{"compound": "kesterite-type Cu₂ZnSnSe₄", "system": "substitutional lutetium impurity at the tin site, sublattice concentration 1/4", "method": "PBEsol", "calculated largest spacing between adjacent energy levels near the Fermi level [eV]": 0.214, "calculated ε(lowest unoccupied) − ε(highest occupied) [eV]": 0.000, "experiment": "undoped Cu2ZnSnSe4 (kesterite, I-4): band gap = 1.0 eV (approximate value)"}
{"compound": "Ga₂Te₅", "space_group": "#87", "system": "substitutional aluminum impurity at the gallium site, sublattice concentration 1/16", "method": "HSE06", "calculated largest spacing between adjacent energy levels near the Fermi level [eV]": 1.669, "calculated ε(lowest unoccupied) − ε(highest occupied) [eV]": 1.669, "experiment": "Ga2Te5 (I4/m): smallest direct gap = 1.36 eV (film, optical absorption corrected for scattering)"}
{"compound": "Rb₂NaAlH₆", "space_group": "#225", "system": "neutral sodium-site vacancy, 40-atom simulation cell", "method": "PBEsol", "calculated largest spacing between adjacent energy levels near the Fermi level [eV]": 2.349, "calculated ε(lowest unoccupied) − ε(highest occupied) [eV]": 0.000}
{"compound": "K3Ni2F7", "space_group": "I4/mmm", "system": "neutral F vacancy (site 2 of 3), 24-atom cell", "method": "DD-r2SCANH", "remark": "not the ground state; doubtful", "calculated largest spacing between adjacent energy levels near the Fermi level [eV]": 3.759}